First-principles data

According to r2SCAN, of the electrons alone, AlSbTe [Pnma] has a refractive index of 3.090 and a birefringence of 0.369.
At the r2SCAN, of the electrons alone level, cesium niobate [Pm-3m] shows a refractive index of 2.589 and a birefringence of 0.000.
At the r2SCAN, of the electrons alone, at long wavelengths level, Ho<sub>3</sub>ScO<sub>6</sub> [R-3] shows a refractive index of 1.967 and a birefringence of 0.020.
According to r2SCAN, of the electrons alone, at long wavelengths, albite NaAlSi<sub>3</sub>O<sub>8</sub> has a refractive index of 1.534 and a birefringence of 0.011. As measured, it has a refractive index of 1.53 (albite, at 589 nm, single listed index) and a size of the birefringence of 0.008 (albite, single crystal, visible).
At the r2SCAN, of the electrons alone, at long wavelengths level, BiTiSbO6 [P312] shows a refractive index of 2.326 and a birefringence of 0.066.
At the r2SCAN, of the electrons alone, at long wavelengths level, Hf<sub>3</sub>H<sub>2</sub>F<sub>10</sub> [P-1] shows a refractive index of 1.734 and a birefringence of 0.220.
According to r2SCAN, of the electrons alone, at long wavelengths, AgPt(CN)<sub>3</sub> [Cc] has a refractive index of 1.785 and a birefringence of 0.161.
At the r2SCAN, of the electrons alone, at long wavelengths level, ZrTiSe4 [P2/c] shows a refractive index of 3.960 and a birefringence of 1.498.
At the r2SCAN, of the electrons alone, at long wavelengths level, Ag<sub>4</sub>Hf<sub>3</sub>S<sub>8</sub> [P4<sub>3</sub>32] shows a refractive index of 2.848 and a birefringence of 0.000.
At the HSE06, of the electrons alone, at long wavelengths level, Pb<sub>2</sub>(BO<sub>3</sub>)F [Cm] shows a refractive index of 1.818 and a birefringence of 0.188.
According to r2SCAN, of the electrons alone, at long wavelengths, sodium magnesium fluoride [R3c] has a refractive index of 1.374 and a birefringence of 0.001. Measurements on NaMgF3 (Pnma) find a refractive index of 1.364 (at 589 nm, 298 K, mean refractive index in sodium light). Measurements on NaMgF3 (neighborite, Pnma) find a size of the birefringence of 0.003 (at 589 nm).
According to r2SCAN, of the electrons alone, at long wavelengths, PbLaO<sub>2</sub>Cl [I4mm] has a refractive index of 2.082 and a birefringence of 0.099.